Simulation summary

Arsenic on the sulfur site (As_S) (site 2 of 2) in 4H-SnS₂ (1 in 16) was studied in PBE+D3(BJ) (remark: doubtful: the moment doesn't fit the electron count, so bands are partly filled on this k-mesh), where its computed widest gap near the Fermi level equals 0.353 eV and its computed gap between filled and empty levels equals 0.000 eV. In experiments on undoped SnS2 (4-layer polytype, P63mc), the band gap is 2.22 eV (optical absorption).